First-principles data

1. trigonal In₂CO (space group #156): r2SCAN average volume per atom 16.5 Å^3/atom
2. LiNiF4 (space group Cmmm): LDA average volume per atom 9.5 Å^3/atom
3. 1T-SnSe₂, under 2 GPa: PET-OMat-S+D3(BJ) (machine-learned potential) average volume per atom 24.0 Å^3/atom [expt.: SnSe2 (P-3m1) at ambient pressure: volume = 25.74 Å³/atom (diffraction)]
4. monoclinic AlGa₃N₄ (space group #6): PBEsol average volume per atom 11.1 Å^3/atom
5. rhombohedral Al₆O (space group #166): MACE-MPA-0 (machine-learned potential) average volume per atom 21.7 Å^3/atom
6. ZrTaCu2 (space group P4mm), at 4 GPa: PBEsol average volume per atom 15.3 Å^3/atom
7. zinc-blende GaP: PBE average volume per atom 20.9 Å^3/atom [expt.: volume = 20.24 Å³/atom (diffraction)]
8. tetragonal Ru₂Sr₃O₅Br₂ (space group #139): PBEsol average volume per atom 16.8 Å^3/atom
9. hexagonal Cd₄CuP₃ (space group #187), under 1 GPa: PBE average volume per atom 20.8 Å^3/atom
10. orthorhombic NbTaC₂ (space group #25): r2SCAN average volume per atom 11.6 Å^3/atom
11. tetragonal NaInO (space group #123), ε_biax = +2% in the (001) plane: rVV10 average volume per atom 18.0 Å^3/atom
12. orthorhombic Ga₃SbN₄ (space group #38): MACE-MPA-0 (machine-learned potential) average volume per atom 13.7 Å^3/atom
13. tetragonal InS (space group #140): WC average volume per atom 24.2 Å^3/atom [expt.: InS (Pnnm): volume = 23.29 Å³/atom (diffraction)]
14. orthorhombic AlLaO₃ (space group #74), ε_biax = -3% in the (001) plane: PBEsol average volume per atom 10.4 Å^3/atom [expt.: unstrained AlLaO3 (Pm-3m): volume = 11.11 Å³/atom (diffraction)]
15. Ga2AsSb (space group Pmm2), -1.2% biaxial strain in the (100) plane: PBE average volume per atom 26.3 Å^3/atom
16. trigonal FeLiCs₂F₆ (space group #164): PBE average volume per atom 18.3 Å^3/atom
17. Pb2GaSbO6 (space group P4/mmm): r2SCAN average volume per atom 12.5 Å^3/atom
18. orthorhombic NiNa₂O₂ (space group #71): SevenNet-l3i5 (machine-learned potential) average volume per atom 12.8 Å^3/atom [expt.: NiNa2O2 (Cmc21): volume = 11.84 Å³/atom (diffraction)]
19. orthorhombic Sn₃SiO₈ (space group #65): PBEsol average volume per atom 11.0 Å^3/atom
20. cubic ZnGa₃ (space group #221): PBEsol average volume per atom 16.7 Å^3/atom
21. Ag2CaNI (space group P4/mmm): optB86b-vdW (remark: doubtful) average volume per atom 20.0 Å^3/atom
22. orthorhombic Bi₈AuPd (space group #21): r2SCAN average volume per atom 29.3 Å^3/atom
23. monoclinic Ga₂In₄P₅As (space group #6), ε_biax = -2% in the (100) plane: PET-OMAD-S (machine-learned potential) average volume per atom 23.5 Å^3/atom
24. monoclinic TaInSr₂O₆ (space group #12): r2SCAN average volume per atom 13.5 Å^3/atom [expt.: volume = 13.61 Å³/atom (diffraction)]